First-principles data

## KYIn2I5Cl [P1]
DFT-HSE06 results
enthalpy of formation: -1.35 eV atom⁻¹

## orthorhombic cesium lead bromide [Pnma], +0.8% uniaxial strain along [001]
HISS results
theoretical electronic band gap: 4.02 eV

## ZrPSe [Immm]
DFT-PBEsol results
remark: without LO-TO splitting
top zone-centre optical mode: 363 cm⁻¹

## Mg6HfO8 [Fm-3m]
DD-RSH-CAM+SOC results
theoretical electronic band gap: 8.20 eV

## Zr3SeS [Cmcm]
r2SCAN+rVV10 results
enthalpy of formation: -1.35 eV atom⁻¹

## Pb5C4Ge [I-4m2], +1% biaxial strain in the (001) plane, other dimensions held
DFT-r2SCAN results
remark: without LO-TO splitting
top zone-centre optical mode: 496 cm⁻¹

## TiNi2 [Cmcm], +2% uniaxial strain along [010]
DFT-r2SCAN results
remark: without LO-TO splitting
top zone-centre optical mode: 282 cm⁻¹

## Ba2CrSbO6 [Fm-3m], +1.5% biaxial strain in the (111) plane
DFT-HSE06 results
highest spin magnetic moment among all atomic sites: 2.642 μ_B
strain energy per atom: 6.393 meV per atom
⟨σ∥⟩ (tension positive): 5.133 GPa

## Heusler MnCo2Si [Fm-3m], +0.5% biaxial strain in the (001) plane
PBEsol+DMFT results
largest lasting magnetic moment of any d shell in the paramagnetic regime: 3.302 μ_B
maximum short-time (τ = 0) d-shell moment: 3.503 μ_B

## ordered MgSe0.4Te0.6 [I-4m2]
vdW-DF-C09 results
V/N: 31.0 Å3/atom

## Mg2YSbO6 [R-3]
DFT-PBEsol results
me*: 0.42 mₑ

## Pt6GaGe [I-42m]
vdW-DF3-opt2 results
density of states N(E) averaged over approximately EF ± 0.2 eV: 0.556 states/eV per atom

## CsRbK2Au2Sb2 [Pm]
N12-SX results
theoretical electronic band gap: 1.50 eV

## InAt3 [C2/m]
HSE06+D3(BJ) results
orientationally averaged effective hole mass (harmonic average): 0.903 mₑ
polycrystalline shear modulus in the Voigt-Reuss-Hill approximation: 9.24 GPa
Hill-averaged Young's modulus: 23.48 GPa
Voigt-Reuss-Hill Poisson ratio ν_VRH: 0.271

## NiAgAl4 [P4/mmm]
DFT-HSE06 results
lowest zone-center optical phonon frequency (negative if imaginary): 131.4 cm⁻¹

## ordered YIn0.5Al0.5 [Amm2]
MS1 results
enthalpy of formation: -0.54 eV atom⁻¹

## Al4CoNi [P2/m]
DFT-HSE06 results
density of states N(E) averaged over approximately EF ± 0.4 eV: 0.168 states/eV per atom
max. Γ phonon freq. (computed cell): 469.5 cm⁻¹

## aluminum tantalate [I41md]
DFT-HSE06 results
enthalpy of formation: -3.00 eV atom⁻¹

## Rb2AuCl [Cmcm]
DFT-HSE06 results
theoretical electronic band gap: 0.76 eV

## WTaC2 [P-3m1]
DFT-PBEsol results
density of states N(E) averaged over approximately EF ± 0.4 eV: 0.396 states/eV per atom

## Mg2Pd2Al [Immm]
DFT-PBEsol results
V/N: 17.2 Å3/atom

## RhNiZn2 [P4/mmm]
DFT-HSE06 results
elastic stiffness coefficient c13: 143.4 GPa
elastic stiffness coefficient c33: 225.1 GPa
elastic stiffness coefficient c44: 112.3 GPa
Voigt-Reuss-Hill Poisson ratio ν_VRH: 0.303
isotropic aggregate VP: 5.338 km/s
transverse elastic wave velocity in the polycrystal: 2.838 km/s

## Ti [P6/mmm]
DFT-HSE06 results
remark: without LO-TO splitting
top zone-centre optical mode: 251 cm⁻¹

## BaAuGe2 [R-3m]
DFT-r2SCAN results
theoretical electronic band gap: 0.00 eV

## SrMg2Bi2 [I4/mmm], +2% biaxial strain in the (001) plane
SevenNet-l3i5+D3(BJ) (machine-learned potential) results
strain energy per atom: 3.855 meV per atom
⟨σ∥⟩ (tension positive): 0.978 GPa

## LiLaSn2O6 [R3]
DFT-PBEsol results
lowest zone-center optical phonon frequency (negative if imaginary): 87.15 cm⁻¹
⟨ε∞⟩: 4.644
isotropically averaged refractive index n(λ → ∞): 2.155
birefringence Δn (ne − no): -0.038

## magnesium telluride [C2/m]
rVV10 results
V/N: 33.4 Å3/atom
experiment: MgTe (P63mc): volume 33.00 Å³/atom (diffraction)

## Cs2InCl5 [I4mm]
DFT-r2SCAN results
V/N: 36.6 Å3/atom

## WTaMoRu [P4mm], on the lattice of TiTaMoRu
TPSS results
density of states N(E) averaged over approximately EF ± 0.2 eV: 0.658 states/eV per atom
average Fermi velocity: 3.676 10⁵ m/s

## BaSrLa2F10 [C2]
DFT-PBEsol results
V/N: 15.5 Å3/atom

## SrAg5 [P6/mmm]
DFT-HSE06 results
remark: without LO-TO splitting
top zone-centre optical mode: 172 cm⁻¹

## Ag2ZnGeTe2Se2 [P1]
PET-MAD-S 1.6 (machine-learned potential) results
polycrystalline shear modulus in the Voigt-Reuss-Hill approximation: 15.22 GPa
Hill-averaged Young's modulus: 41.16 GPa
Voigt-Reuss-Hill Poisson ratio ν_VRH: 0.352
isotropic aggregate VP: 3.401 km/s
transverse elastic wave velocity in the polycrystal: 1.624 km/s
Debye temperature (elastic): 180.0 K